Calculated properties

Task: estimate the r²SCAN result for orthorhombic La3SiSn (Cmmm).
Answer: modulus of elasticity in shear 30 GPa and Young modulus 75 GPa

Q: What does r²SCAN give for the orthorhombic GaMn2Pt5 (110) surface (Cmmm)?
A: The workfunction is 4.68 eV.

Task: estimate the r²SCAN+U result for trigonal Ag2BaMnO8V2 (P-3).
Answer: volume per atom 13.9 Å³/atom
As measured, Ag2BaMnO8V2 (P-3) has a volume of 13.95 Å³/atom (diffraction).

Task: estimate the r²SCAN result for cubic BaO3Sn (Pm-3m).
Answer: enthalpy of formation -2.46 eV atom⁻¹